Computed values

| crystal | symmetry | case | functional | remark | mean atomic volume [A^3/atom] | experiment |
|---|---|---|---|---|---|---|
| ordered AlP₀.₇₅As₀.₂₅ | #38 | +1.2% uniaxial strain along [010] | r²SCAN | - | 21.2 | - |
| TiCo₂Al | #123 | - | PBE | - | 12.5 | - |
| ordered W₀.₅Mo₀.₅Te₂ | #51 | +1% uniaxial strain along [001] | rVV10 | - | 26.8 | - |
| InGaAsSb | #160 | -1% uniaxial strain along [0001] | PBEsol | - | 28.5 | - |
| CuAu-I ordered InGaAs2 | P-4m2 | - | PET-OMat-S (machine-learned potential) | - | 26.7 | - |
| ZrSi₂O₆ | #21 | - | PBEsol | - | 17.1 | - |
| MnCoPtNi | Pmmm | - | PBE | doubtful | 12.7 | - |
| Fe4Co3Ni | I4/mmm | - | PBE | - | 11.5 | - |
| cubic SrHfO₃ | - | - | CHGNet 0.3.0 (machine-learned potential) | - | 14.2 | - |
| ordered Hf₀.₅Ti₀.₅B | #11 | +0.5% biaxial strain in the (001) plane | PBE | - | 12.0 | - |
| IrPtNi₂Si₄ | #6 | - | PBEsol | - | 13.2 | - |
| In₅GaP₆ | #156 | - | PBE | - | 25.5 | - |
| Al₂Zr₂O₇ | #12 | - | PBEsol | - | 12.3 | - |
| Sn₄Ge₄SeTe₇ | #8 | -1.5% biaxial strain in the (100) plane | PBEsol | - | 28.0 | - |
| α-quartz SiO₂ | - | -0.5% biaxial strain in the (0001) plane | Tersoff (force field) | - | 13.7 | unstrained SiO2 (P3221): volume = 12.55 Å³/atom (diffraction) |
| ZrSi₃O₈ | #21 | - | rigid-ion Morse (force field) | doubtful: it relaxed to a cell whose proportions differ from the given one's by over 8% | 10.4 | - |
| TaNbCN | #5 | - | PBE | - | 11.2 | - |
| Pb₂Pd₃Ge | #166 | - | PET-MAD-S 1.6 (machine-learned potential) | - | 19.1 | - |
| Zr₃S₄ | #65 | -1.5% biaxial strain in the (100) plane | PBE | - | 19.4 | - |
| ZnGa₆SiN₈ | #6 | at 3 GPa | PBEsol | - | 10.9 | - |
| tetragonal Ta | #136 | - | PBEsol | - | 18.1 | Ta (P-421m): volume = 18.41 Å³/atom (diffraction) |
| MnNiCl₄ | #65 | - | PBE | - | 20.7 | - |
| Pb2CuMgO4 | P4/mmm | - | MACE-MPA-0 (machine-learned potential) | - | 16.6 | - |
| TaCo₂ | #227 | +1% biaxial strain in the (111) plane | PBEsol | - | 12.3 | unstrained TaCo2 (Fd-3m): volume = 12.59 Å³/atom (diffraction) |